Simulation summary

Task: estimate the PBEsol result for trigonal Ru2Pt in P-3m1, trigonal.
Answer: elastic modulus C13 159.5 GPa, elastic modulus C33 586.6 GPa, elastic modulus C44 141.8 GPa, Voigt-Reuss-Hill Poisson ratio ν_VRH 0.269, longitudinal acoustic velocity (polycrystalline average) 5.880 km s⁻¹ and aggregate shear-wave velocity V_S 3.305 km s⁻¹

Q: What does PBEsol give for SrCdSi in P-6m2?
A: The elastic modulus C13 is 22.85 GPa, the elastic modulus C33 is 60.14 GPa, the elastic modulus C44 is 25.23 GPa, the intraband plasma frequency ω_p (isotropic average) is 3.115 eV, the in-plane Drude plasma frequency is 3.384 eV and the ω_p ∥ c is 2.494 eV.

Q: What does PBEsol give for defect chalcopyrite HgGa2S4 in I-4?
A: The elastic modulus C13 is 34.25 GPa, the elastic modulus C33 is 60.79 GPa, the elastic modulus C44 is 33.22 GPa, the Voigt-Reuss-Hill Poisson ratio ν_VRH is 0.266, the longitudinal acoustic velocity (polycrystalline average) is 3.785 km s⁻¹ and the aggregate shear-wave velocity V_S is 2.139 km s⁻¹.

Q: What does r²SCAN give for NiAgCu2 in P4/mmm?
A: The elastic modulus C13 is 144.6 GPa, the elastic modulus C33 is 181.5 GPa, the elastic modulus C44 is 83.24 GPa, the intraband plasma frequency ω_p (isotropic average) is 5.960 eV, the in-plane Drude plasma frequency is 5.834 eV and the ω_p ∥ c is 6.203 eV.

Q: What does PBEsol give for tetragonal TaTiW2 in P4/mmm, tetragonal?
A: The elastic modulus C13 is 192.0 GPa, the elastic modulus C33 is 318.8 GPa, the elastic modulus C44 is 65.45 GPa, the intraband plasma frequency ω_p (isotropic average) is 8.052 eV, the in-plane Drude plasma frequency is 7.959 eV and the ω_p ∥ c is 8.236 eV.

Q: What does PBEsol give for tetragonal TiRhCoAl in P4mm, tetragonal?
A: The elastic modulus C13 is 152.5 GPa, the elastic modulus C33 is 317.8 GPa, the elastic modulus C44 is 89.28 GPa, the intraband plasma frequency ω_p (isotropic average) is 3.289 eV, the in-plane Drude plasma frequency is 3.725 eV and the direction-averaged ρλ is 14.60 10⁻¹⁶ Ω m².

Q: What does PBEsol give for tetragonal IrRhAl2 in P4/mmm, tetragonal?
A: The elastic modulus C13 is 176.8 GPa, the elastic modulus C33 is 340.6 GPa, the elastic modulus C44 is 129.1 GPa, the intraband plasma frequency ω_p (isotropic average) is 4.605 eV, the in-plane Drude plasma frequency is 4.599 eV and the ω_p ∥ c is 4.617 eV.

Task: estimate the PBEsol result for rhombohedral ordered AlP0.75As0.25 in R3m, rhombohedral.
Answer: elastic modulus C13 44.50 GPa, elastic modulus C33 159.9 GPa, elastic modulus C44 38.79 GPa, Voigt-Reuss-Hill Poisson ratio ν_VRH 0.274, Vickers hardness (empirical model) 6.664 GPa and longitudinal acoustic velocity (polycrystalline average) 7.224 km s⁻¹

Q: What does PBEsol give for tetragonal ordered ZnS0.5Te0.5 in P-4m2, tetragonal?
A: The elastic modulus C13 is 50.06 GPa, the elastic modulus C33 is 84.27 GPa, the elastic modulus C44 is 36.09 GPa, the Voigt-Reuss-Hill Poisson ratio ν_VRH is 0.306, the longitudinal acoustic velocity (polycrystalline average) is 4.383 km s⁻¹ and the aggregate shear-wave velocity V_S is 2.316 km s⁻¹.

Q: What does PBEsol give for L10 PdAg?
A: The elastic modulus C13 is 138.1 GPa, the elastic modulus C33 is 197.5 GPa, the elastic modulus C44 is 75.74 GPa, the intraband plasma frequency ω_p (isotropic average) is 6.868 eV, the in-plane Drude plasma frequency is 7.063 eV and the ω_p ∥ c is 6.460 eV.

Q: What does LDA give for tetragonal InAl2P2As in I-4m2, tetragonal?
A: The elastic modulus C13 is 60.32 GPa, the elastic modulus C33 is 112.8 GPa, the elastic modulus C44 is 53.14 GPa, the Voigt-Reuss-Hill Poisson ratio ν_VRH is 0.279, the Vickers hardness (empirical model) is 6.150 GPa and the longitudinal acoustic velocity (polycrystalline average) is 5.903 km s⁻¹.

Q: What does LDA give for tetragonal TiSi2C3 in I-4m2, tetragonal?
A: The elastic modulus C13 is 145.0 GPa, the elastic modulus C33 is 336.1 GPa, the elastic modulus C44 is 66.66 GPa, the Voigt-Reuss-Hill Poisson ratio ν_VRH is 0.322, the longitudinal acoustic velocity (polycrystalline average) is 9.499 km s⁻¹ and the aggregate shear-wave velocity V_S is 4.864 km s⁻¹.

In the lab, BN (P63mc) shows a Knoop hardness of 3400 kgf/mm², or 33.34 GPa (wurtzite) and a longitudinal speed of sound of 16000 m/s (wurtzite, orientational average, inelastic X-ray scattering). In the lab, BN (F-43m) shows a Poisson's ratio of 0.12 (single crystal, dense-aggregate value from single-crystal elastic constants).
Task: estimate the PBEsol result for w-BN in P63mc.
Answer: elastic modulus C13 61.44 GPa, elastic modulus C33 1047 GPa, elastic modulus C44 332.9 GPa, Voigt-Reuss-Hill Poisson ratio ν_VRH 0.122, Vickers hardness (empirical model) 58.72 GPa and longitudinal acoustic velocity (polycrystalline average) 16.07 km s⁻¹

Task: estimate the PBEsol result for rhombohedral potassium azide in R-3m, rhombohedral.
Answer: elastic modulus C13 16.28 GPa, elastic modulus C33 50.52 GPa, elastic modulus C44 2.93 GPa, Voigt-Reuss-Hill Poisson ratio ν_VRH 0.381, longitudinal acoustic velocity (polycrystalline average) 3.826 km s⁻¹ and aggregate shear-wave velocity V_S 1.681 km s⁻¹

In the lab, Ti (P63/mmc) shows a C13 of 69 GPa (hcp, single crystal, 298 K), a C33 of 180.7 GPa (α, hexagonal close-packed, single crystal, 298 K, adiabatic), a C44 of 46.7 GPa (hexagonal, single crystal, 293 K), a Poisson's ratio of 0.35 (298 K), a longitudinal speed of sound of 6070 m/s (298 K) and a transverse speed of sound of 3.125 km/s (polycrystal, 295 K).
Task: estimate the PBE result for hcp titanium.
Answer: elastic modulus C13 76.87 GPa, elastic modulus C33 191.1 GPa, elastic modulus C44 43.24 GPa, Voigt-Reuss-Hill Poisson ratio ν_VRH 0.324, longitudinal acoustic velocity (polycrystalline average) 6.159 km s⁻¹ and aggregate shear-wave velocity V_S 3.140 km s⁻¹

Task: estimate the r²SCAN result for NbAs in P63/mmc.
Answer: elastic modulus C13 138.7 GPa, elastic modulus C33 251.1 GPa, elastic modulus C44 96.88 GPa, intraband plasma frequency ω_p (isotropic average) 2.483 eV, in-plane Drude plasma frequency 2.543 eV and ω_p ∥ c 2.356 eV

Q: What does PBEsol give for hexagonal TaMoC2 in P-6m2, hexagonal?
A: The elastic modulus C13 is 161.3 GPa, the elastic modulus C33 is 837.6 GPa, the elastic modulus C44 is 173.6 GPa, the intraband plasma frequency ω_p (isotropic average) is 4.571 eV, the in-plane Drude plasma frequency is 5.169 eV and the ω_p ∥ c is 3.040 eV.

Q: What does PBEsol give for tetragonal CoNiSn2 in P4/mmm, tetragonal?
A: The elastic modulus C13 is 114.3 GPa, the elastic modulus C33 is 182.2 GPa, the elastic modulus C44 is 19.94 GPa, the intraband plasma frequency ω_p (isotropic average) is 4.714 eV, the in-plane Drude plasma frequency is 4.899 eV and the ω_p ∥ c is 4.320 eV.

When unstrained SnO2 (P42/mnm) is measured, the C13 is 155.5 GPa (single crystal), the C44 is 103 GPa (single crystal, ultrasonic pulse superposition) and the Poisson's ratio is 0.29 (single crystal, Voigt-Reuss-Hill average of ultrasonic elastic constants). When unstrained SnO2 (cassiterite (rutile structure), P42/mnm) is measured, the C33 is 449.6 GPa (298 K).
Task: estimate the PBEsol result for cassiterite (tin dioxide) (ε_biax = -2.4% in the (001) plane).
Answer: elastic modulus C13 168.5 GPa, elastic modulus C33 404.9 GPa, elastic modulus C44 98.53 GPa, ΔE vs. the undeformed cell 13.62 meV/atom, ⟨σ_∥⟩ (tension positive) -7.408 GPa and Voigt-Reuss-Hill Poisson ratio ν_VRH 0.328

Q: What does PBEsol give for rhombohedral potassium dichloroiodate in R-3m, rhombohedral?
A: The elastic modulus C13 is 7.44 GPa, the elastic modulus C33 is 12.93 GPa, the elastic modulus C44 is 7.48 GPa, the Voigt-Reuss-Hill Poisson ratio ν_VRH is 0.357, the longitudinal acoustic velocity (polycrystalline average) is 2.261 km s⁻¹ and the aggregate shear-wave velocity V_S is 1.066 km s⁻¹.

Q: What does PBEsol give for L10 AuCu in P4/mmm?
A: The elastic modulus C13 is 162.1 GPa, the elastic modulus C33 is 180.1 GPa, the elastic modulus C44 is 74.72 GPa, the Voigt-Reuss-Hill Poisson ratio ν_VRH is 0.397, the longitudinal acoustic velocity (polycrystalline average) is 3.812 km s⁻¹ and the aggregate shear-wave velocity V_S is 1.575 km s⁻¹.

Q: What does PBEsol give for AlB2-type yttrium diboride?
A: The elastic modulus C13 is 88.38 GPa, the elastic modulus C33 is 346.9 GPa, the elastic modulus C44 is 171.8 GPa, the Voigt-Reuss-Hill Poisson ratio ν_VRH is 0.147, the longitudinal acoustic velocity (polycrystalline average) is 8.630 km s⁻¹ and the aggregate shear-wave velocity V_S is 5.550 km s⁻¹.

Task: estimate the PBEsol result for tetragonal YGaN2 in P-4m2, tetragonal (ε_biax = -3% in the (001) plane).
Answer: elastic modulus C13 126.0 GPa, elastic modulus C33 227.2 GPa, elastic modulus C44 5.68 GPa, ΔE vs. the undeformed cell 12.44 meV/atom, ⟨σ_∥⟩ (tension positive) -4.685 GPa and Voigt-Reuss-Hill Poisson ratio ν_VRH 0.435

Task: estimate the PBEsol result for tetragonal WGeV in I4mm, tetragonal.
Answer: elastic modulus C13 162.3 GPa, elastic modulus C33 386.6 GPa, elastic modulus C44 75.98 GPa, intraband plasma frequency ω_p (isotropic average) 5.166 eV, in-plane Drude plasma frequency 4.503 eV and ω_p ∥ c 6.286 eV

In the lab, Na (bcc, Im-3m) shows a Poisson's ratio of 0.342 and a longitudinal speed of sound of 3310 m/s.
Q: What does PBEsol give for hcp sodium?
A: The elastic modulus C13 is 3.22 GPa, the elastic modulus C33 is 15.30 GPa, the elastic modulus C44 is 2.21 GPa, the Voigt-Reuss-Hill Poisson ratio ν_VRH is 0.354 and the longitudinal acoustic velocity (polycrystalline average) is 3.249 km s⁻¹.

Q: What does PBEsol give for tetragonal WHfSi in I4mm, tetragonal?
A: The elastic modulus C13 is 129.8 GPa, the elastic modulus C33 is 293.1 GPa, the elastic modulus C44 is 65.06 GPa, the intraband plasma frequency ω_p (isotropic average) is 3.760 eV, the in-plane Drude plasma frequency is 3.717 eV and the ω_p ∥ c is 3.845 eV.

Q: What does PBEsol give for TiAg2Al in P4mm?
A: The elastic modulus C13 is 105.8 GPa, the elastic modulus C33 is 147.2 GPa, the elastic modulus C44 is 70.27 GPa, the intraband plasma frequency ω_p (isotropic average) is 4.738 eV, the in-plane Drude plasma frequency is 4.851 eV and the ω_p ∥ c is 4.503 eV.

Task: estimate the WC result for tetragonal AlB2P2As in I-4m2, tetragonal.
Answer: elastic modulus C13 74.78 GPa, elastic modulus C33 248.4 GPa, elastic modulus C44 98.98 GPa, Voigt-Reuss-Hill Poisson ratio ν_VRH 0.213, Vickers hardness (empirical model) 13.32 GPa and longitudinal acoustic velocity (polycrystalline average) 8.407 km s⁻¹

Q: What does PBEsol give for ScAgS2 in P3m1?
A: The elastic modulus C13 is 65.12 GPa, the elastic modulus C33 is 126.7 GPa, the elastic modulus C44 is 13.81 GPa, the Voigt-Reuss-Hill Poisson ratio ν_VRH is 0.376, the longitudinal acoustic velocity (polycrystalline average) is 4.927 km s⁻¹ and the aggregate shear-wave velocity V_S is 2.195 km s⁻¹.

Q: What does PBEsol give for tetragonal Ta2IrCu in I4/mmm, tetragonal?
A: The elastic modulus C13 is 199.5 GPa, the elastic modulus C33 is 379.1 GPa, the elastic modulus C44 is 129.2 GPa, the intraband plasma frequency ω_p (isotropic average) is 5.716 eV, the in-plane Drude plasma frequency is 5.723 eV and the ω_p ∥ c is 5.702 eV.

Q: What does PBE+D3(BJ) give for ZnSiN2 in R3m (+0.75% biaxial strain in the (0001) plane)?
A: The elastic modulus C13 is 85.94 GPa, the elastic modulus C33 is 352.4 GPa, the elastic modulus C44 is 74.38 GPa, the ΔE vs. the undeformed cell is 1.391 meV/atom, the ⟨σ_∥⟩ (tension positive) is 2.877 GPa and the Voigt-Reuss-Hill Poisson ratio ν_VRH is 0.276.

Q: What does PBEsol give for InGaAlP3 in P3m1?
A: The elastic modulus C13 is 42.28 GPa, the elastic modulus C33 is 156.1 GPa, the elastic modulus C44 is 36.92 GPa, the Voigt-Reuss-Hill Poisson ratio ν_VRH is 0.272, the Vickers hardness (empirical model) is 6.333 GPa and the longitudinal acoustic velocity (polycrystalline average) is 5.898 km s⁻¹.